Computed values

B<sub>7</sub>As<sub>2</sub>Sb<sub>5</sub> (R3m) | r²SCAN (remark: without LO-TO splitting) | highest phonon wavenumber at q = 0 (without LO–TO splitting) 665 cm-1
WC-type MoN, shear strain of +0.75% between the [1-100] and [11-20] directions | MS2 | calculated band gap E<sub>g</sub> 0.00 eV; vs experiment: unstrained MoN (phase not stated): band gap = 0 eV (a metal, no gap)
ScInNb2S8 (P2) | GGA-PBEsol (remark: doubtful: differences from other cells or methods may come from unequal k-meshes, smearings or other settings) | largest normal-mode wavenumber at the simulation cell's Brillouin-zone center 389.5 cm-1
LaPtZn (P-6m2) | rev-vdW-DF2 | DOS near E<sub>F</sub> (about ±0.2 eV) 0.621 states/eV per atom | mean magnitude of the group velocity on the Fermi surface 4.906 10⁵ m/s | G<sub>H</sub> 15.26 GPa | Young's modulus E in the Hill approximation 43.26 GPa | stiffness matrix element C11 129.6 GPa | stiffness matrix element C12 116.5 GPa
CaSb2SnO6 (R3) | r²SCAN (remark: doubtful) | hole conductivity effective mass (directional harmonic mean) 2.384 m₀
K2SrCdCl6 (Fm-3m) | r²SCAN | ρ 2.580 g/cm^3 | mean nearest-neighbour distance 2.865 angstrom | lattice constant a 10.81 angstrom | K-site bond length averaged over the 12 nearest neighbours 3.824 angstrom
CsLiMnTe<sub>2</sub> (I-4m2) | SevenNet-0 (machine-learned potential) (remark: not the ground state) | heat of formation -0.79 eV/atom
ordered GaP<sub>0.25</sub>As<sub>0.75</sub> (Pm) | HSE | calculated band gap E<sub>g</sub> 1.58 eV; vs experiment: GaP0.25As0.75 (alloy, F-43m): band gap = 1.72 eV (film, photoluminescence)